r2SCAN+D3(BJ) predicts that C17H22B10 (space group P-1) (remark: doubtful: the cell isn't fully relaxed) has a lowest optical-branch frequency at the BZ center (negative for an imaginary mode) of 40.70 1/cm.
DFT (PBEsol) predicts that ScPS2 (space group C2/c) has a formation energy of -0.93 eV/atom.
rVV10 gives thiourea (CH4N2S) (space group Pnma) a mean atomic volume of 10.5 Å³ per atom. As measured, it has a volume of 11.27 Å³/atom (diffraction).
DFT (PBEsol) gives α′-Ag3In (space group Pm-3m) a density of electronic states g(E) within roughly 0.2 eV on either side of the Fermi level of 0.295 states/eV per atom, a Fermi-surface average of vF of 12.24 10⁵ m/s, a Voigt–Reuss–Hill shear modulus of 26.93 GPa, a Hill Young's modulus EH of 74.35 GPa, a C11 of 119.5 GPa and a C12 of 95.50 GPa. In the lab, Ag3In (alloy, P63/mmc) shows a Young's modulus of 82.3 GPa (303 K, nanoindentation).
DFT (r2SCAN) predicts that RaBi2O6 (space group P-31m) (on the lattice of RaSb2O6) has a hole eff. mass (directional harmonic avg.) of 2.040 m_0.
MACE-MPA-0 (machine-learned potential) predicts that MgCd2HgS4 (space group I-42m) has a mean atomic volume of 25.6 Å³ per atom.
DFT (r2SCAN) gives SbNbO4 (space group C2/c) a strong-absorption onset (α = 10 μm⁻¹) of 2.666 eV, a R(589 nm) of 22.62 %, a real refractive index (589 nm) of 2.814, a k at 589 nm of 0.000, a real refractive index (193 nm) of 2.081 and a k at 193 nm of 1.513. Measurements on SbNbO4 (stibiocolumbite, Pna21) find a refractive index of 2.419 (single crystal, at 589 nm, middle principal value).
rSCAN predicts that Th2FeSnN2As2 (space group P-4m2) has a density of electronic states g(E) within roughly 0.2 eV on either side of the Fermi level of 0.199 states/eV per atom, a spin polarization ratio near the Fermi energy of -52.32 % and a maximum site-projected spin moment of 2.877 Bohr magnetons.
SevenNet-l3i5 (machine-learned potential) gives GaBAs2 (space group Pmc21) a formation energy of -0.06 eV/atom.
TPSSh gives Cd5ZnSe4Te2 (space group P3m1) a calculated VBM–CBM gap of 0.76 eV.
DFT-LDA gives Ti (space group Fm-3m) a compression modulus of 123 GPa. Measurements on Ti (α (hcp), P63/mmc) find a bulk modulus of 107.3 GPa (298 K, derived from measured elastic constants).
HSE06@PBE predicts that CaWO4 (space group I41/a) has a calculated direct band gap of 5.907 eV.